crystal	symmetry	case	theory	theoretical minimum vertical band gap [eV]	lab value
BaSrTi2O6	#25	-	HSEsol	3.736	BaSrTi2O6 (alloy, Pm-3m): smallest direct gap = 3.96 eV (film, optical transmittance)
wolframite-type InTaO4	-	fixed YTaO4 cell	DFT-r2SCAN	3.786	-
SrZrO2Te	#123	-	DFT-PBE	1.883	-
Mo2SSe3	#187	-0.75% biaxial strain parallel to (0001)	DFT (LDA)	0.986	-
calcite-type ScBO3	#167	under 6 GPa pressure	GW (G0W0 from PBE)	7.066	-
Mg3Zn5O8	Pm	-	PW91	1.782	-
Pb2SeTe	#12	-	HSE06@PBE	1.251	PbSe0.5Te0.5 (alloy, Fm-3m): band gap = 0.3 eV (300 K, optical gap)
Sc2BiAlO6	#146	-	DFT-HSE06	3.840	-